Within PBEsol, Sc2HfNbAg4 (space group Pmm2) is found to have a volume of 18.3 Å³/atom. Ga2AlAs3 (space group I-4m2) (+2% biaxial strain in the (001) plane) was studied in r2SCAN, where its volume equals 23.4 Å³/atom. rutile GeO2 (space group P42/mnm) was studied in PW91, where its volume equals 9.7 Å³/atom. When it is measured, the volume is 9.26 Å³/atom (diffraction). Within PET-OMat-S (machine-learned potential), TaNb2N3 (space group Amm2) is found to have a volume of 11.1 Å³/atom. 3C-SiC (space group F-43m) was studied in LDA, where its volume equals 10.2 Å³/atom. In experiments on SiC (F-43m), the volume is 10.35 Å³/atom (diffraction). Within PBE, PbCd2S2Se (space group P3m1) is found to have a volume of 30.2 Å³/atom. CaPbZr2O6 (space group Amm2) (pressure: 4 GPa) was studied in PBEsol, where its volume equals 13.3 Å³/atom. SnGeO4 (space group Cmmm) (at 2.5 GPa) was studied in rigid-ion Morse (force field), where its volume equals 10.5 Å³/atom.